| Formula | Symmetry | System | expt. | Theory | Remark | Result |
|---|---|---|---|---|---|---|
| CdHgZn$_{2}$S$_{4}$ | Cm, #8 | -3% (100) biaxial strain | - | GGA-PBEsol | - | hole mass (harmonic mean over directions) 0.272 m_e; energy relative to the unstrained cell 14.70 meV/atom; mean in-plane stress, positive in tension -3.485 GPa |
| Ti3Nb2N5 | R-3m | at 6 GPa | - | DFT-LDA | - | lattice constant a 2.973 Å; lattice constant c 36.99 Å; density 7.027 g/cm³; mean distance to the nearest neighbour 2.096 Å; shortest distance from N to its first shell of neighbours 2.073 Å; longest distance from N to its first shell of neighbours 2.166 Å |
| GaScInN$_{3}$ | Imm2, #44 | - | - | PET-OMAD-S (machine-learned potential) | - | lowest optical phonon at the zone centre (negative if imaginary) -97.17 cm⁻¹ |
| defect pyrochlore SbAgO$_{3}$ | - | - | band gap = 2.3 eV (powder, spectroscopic ellipsometry) | GGA-PBE | - | calculated band gap 0.2 eV |
| Mg$_{2}$CdZnSe$_{4}$ | Pm, #6 | +1% uniaxial deformation along [100] | - | GGA-PBE | - | longest distance from Se to its first shell of neighbours 2.690 Å; mean transverse strain -0.288 % |
| Hf$_{4}$ZrW$_{3}$C$_{8}$ | Cm, #8 | -1.2% (001) biaxial strain | - | SevenNet-0 (machine-learned potential) | - | volume 12 Å³ per atom |
| TaTiN$_{2}$ | P$\bar{6}$, #174 | - | - | rev-vdW-DF2 | - | volume 11 Å³ per atom |
| Zr$_{3}$S$_{2}$Se$_{4}$ | P$\bar{3}$m1, #164 | - | - | rev-vdW-DF2 | doubtful: it includes the strain energy of another functional's geometry | formation energy -1.5 eV per atom |
| MgGeN$_{2}$ | P$\bar{6}$m2, #187 | - | - | MACE-MPA-0 (machine-learned potential) | - | formation energy -0.3 eV per atom |
| In$_{3}$NPAs | P3m1, #156 | - | - | PET-OMat-S (machine-learned potential) | - | volume 24 Å³ per atom |
| MnP-type NiSi | - | - | band gap = 0 eV (metallic, no gap) | PBE+rVV10L | - | calculated band gap 0.0 eV |
| Mg$_{3}$SeTe$_{2}$ | Imm2, #44 | - | - | GGA-PBEsol | - | bulk modulus 40 GPa |
| Rh$_{5}$B$_{4}$ | P6$_{3}$/mmc, #194 | -1% uniaxial deformation along [11$\bar{2}$0] | unstrained Rh5B4 (P63/mmc): volume = 10.72 Å³/atom (diffraction) | MACE-MPA-0 (machine-learned potential) | - | volume 11 Å³ per atom |
| HfZrTi$_{2}$O$_{8}$ | Pm, #6 | - | - | r²SCAN | - | calculated band gap 2.5 eV |
| L12 NbRu$_{3}$ | Pm$\bar{3}$m, #221 | - | - | GGA-PBE | - | bulk modulus 275 GPa |
| Nb$_{3}$Sb | Pm$\bar{3}$n, #223 | - | - | PET-OMAD-S (machine-learned potential) | - | formation energy -0.3 eV per atom |